DFT results

TiSi (titanium silicide) (Cmmm) by MACE-MPA-0 (machine-learned potential) (remark: without LO-TO splitting) -> highest Γ-point phonon frequency 376 cm⁻¹
Cu3As (copper arsenide) (Pm-3m) by PBE -> volume per atom 13 A^3/atom [lab value: Cu3As (P-3c1): volume 13.48 Å³/atom (diffraction)]
PbFCl-type LaOCl by PBEsol+D3(BJ) (remark: doubtful) -> harmonic average of the effective mass of holes over crystal directions 1.008 m0
ZrSeTe (P3m1) by PBE+D3(BJ) (remark: doubtful) -> volume per atom 26 A^3/atom
B35 FeGe, spins alternating (0001) planes by WC (remark: doubtful: it includes the strain energy of another functional's geometry) -> energy relative to the ferromagnetically initialized state -10.40 meV per Fe atom
Mg4ZrN4 (magnesium zirconium nitride) (P-43m) by GW (G₀W₀@PBE) -> calculated E_gap 3.5 eV
Zr6CB5 (C2/m), on the lattice of Zr6CN5 by PBE -> near-Fermi-level density of states (DOS, window half-width ≈ 0.4 eV) 0.431 states/eV per atom
Mn6InSb (manganese indium antimonide) (P-6m2), no spin by PBE -> lattice parameter a 5.459 Å, unit-cell edge length c 4.149 Å, theoretical density 8.778 g/cm3, average nearest-neighbor distance 2.481 Å
NbVN2 (niobium vanadium nitride) (P-6) by PBEsol -> lowest q = 0 optical phonon frequency ν_opt (minus sign if imaginary) 239.1 cm⁻¹
InCuO (indium copper oxide) (P4322), at 1.5 GPa by PBE -> calculated E_gap 0.0 eV
HgBi2TiO6 (P4mm) by MACE-MPA-0 (machine-learned potential) (remark: doubtful: it includes the strain energy of another functional's geometry) -> formation energy from the elements -1.7 eV atom⁻¹
CdZnSSe (P3m1), -2.25% biaxial strain in the (0001) plane, other dimensions held by Stillinger-Weber (force field) (remark: without LO-TO splitting) -> highest Γ-point phonon frequency 445 cm⁻¹
wurtzite AlAs, -1.5% biaxial strain in the (0001) plane by PBEsol -> ΔE vs. the undeformed cell 5.411 meV per atom, ⟨σ_∥⟩ (tension positive) -2.524 GPa
VWS2Se2, sheet, +2% uniaxial strain in its plane, at right angles to a shortest lattice vector by PBEsol -> in-plane transverse strain -0.424 %
Ti5Si3 (titanium silicide) (P63/mcm) by PBEsol -> volume per atom 15 A^3/atom [lab value: volume 15.57 Å³/atom (diffraction)]
PbO, sheet, +2.4% uniaxial strain in its plane, at right angles to a shortest lattice vector by HSE03 -> calculated E_gap 3.5 eV
BN (P-6m2) by optB88-vdW (remark: without LO-TO splitting) -> highest Γ-point phonon frequency 1340 cm⁻¹ [lab value: BN (hexagonal layered (h-BN), P63/mmc): highest zone-centre phonon 1365 cm⁻¹ (powder, Raman spectroscopy)]
Ge8Se3Te5 (Cm) by PBEsol -> formation energy from the elements -0.2 eV atom⁻¹
VTiNbO6 (vanadium titanium niobium oxide) (Cm), +3% biaxial strain in the (001) plane by HSE06 -> net spin moment 0.2 μB/atom
TaNbN2 (tantalum niobium nitride) (C2), -2.4% uniaxial strain along [100] by LDA -> calculated E_gap 0.3 eV
PdNi3Ge2Si2 (Pm) by PBE -> lattice parameter a 5.400 Å, b-axis lattice constant 3.444 Å, unit-cell edge length c 5.906 Å, theoretical density 7.315 g/cm3, average nearest-neighbor distance 2.350 Å, conventional unit cell angle β 90.46 °
V2O5 (I4/mmm), at 1.5 GPa by PBE -> volume per atom 15 A^3/atom [lab value: V2O5 (Pmmn) at ambient pressure: volume 12.91 Å³/atom (diffraction)]
TiHfCN (P4/mmm) by PET-MAD-S 1.6 (machine-learned potential) -> G_Hill 173.7 GPa, Young's modulus (Voigt–Reuss–Hill average) 415.5 GPa, elastic modulus C11 458.2 GPa, elastic modulus C12 174.5 GPa, elastic modulus C13 70.92 GPa, elastic modulus C33 504.8 GPa
SnGeTe2 (Cm), -1.5% biaxial strain in the (100) plane by PBEsol -> volume per atom 28 A^3/atom